Q: What does r²SCAN+D3(BJ) give for Cd on the Ti site in Ti₂WMoSe₈ (space group Imm2, orthorhombic) (1/4 substitution)?
A: The lattice constant a is 3.388 Å, the lattice constant b is 26.02 Å, the lattice constant c is 5.870 Å, the mean distance from the doped site to its 6 nearest neighbours is 2.703 Å and the change in volume per atom is 1.535 %.

Measurements on FeB (Pnma) find a = 5.505 Å (powder XRD, on the paper's own axes) and a density of 6.75 g/cm³.
Task: estimate the DFT (PBEsol) result for β-FeB.
Answer: lattice constant a 5.349 Å, lattice constant b 2.942 Å, lattice constant c 3.969 Å, density 7.088 g/cm³, mean distance to the nearest neighbour 1.958 Å and shortest distance between two atoms 1.792 Å